Calculated properties

- BiInSe2I (R3m): r²SCAN with spin-orbit coupling single-axis share of the spin texture at the conduction band minimum in r²SCAN 50 %, CBM spin splitting (r2SCAN) 319 meV, fraction of the valence-band-edge spin texture along a single axis (r2SCAN) 50 %, VB-edge spin splitting Δ_v from r2SCAN 66 meV, r2SCAN k-linear spin-splitting coefficient at the CBM 2.65 eV Å
- HI (P2₁3): r²SCAN+rVV10 D_calc 3.62 g/cm^3, cohesion energy 1.87 eV atom⁻¹ [observed: HI (phase not stated): density = 3.58 g/cm³ (corrected to 0 K)]
- CuS₂ (Pnnm), element: Cu: a learned potential, harmonic, on a structure that the potential relaxed and DFT didn't frequency of the softest zone-centre optic mode with a machine-learning interatomic potential (negative when imaginary) 79 cm⁻¹, highest zone-centre mode wavenumber from an ML force field neglecting LO/TO splitting 538 cm⁻¹, lowest cell-doubling zone-boundary phonon frequency (MLIP, imaginary modes shown as negative) 63 cm⁻¹, imaginary soft-mode frequency from an ML potential (most negative value, 0 if none) 0 cm⁻¹, highest phonon frequency from a machine-learned interatomic potential 538 cm⁻¹, average phonon frequency from a machine-learning interatomic potential 211 cm⁻¹ [observed: CuS2 (Pa-3): highest zone-centre phonon = 512 cm⁻¹ (powder, Raman scattering in a diamond anvil cell)]
- TlZnS2 (P-3m1): r²SCAN+rVV10 electron density-of-states effective mass 0.70 m_0, effective electron mass m_n* in the direction of lowest mass 0.30 m_0, m*_e along the heaviest axis 0.37 m_0, energy separation to the next conduction band at the CBM 1.05 eV, DOS effective mass m_d* for holes 1.97 m_0, effective hole mass m_h* along the direction of smallest mass 0.25 m_0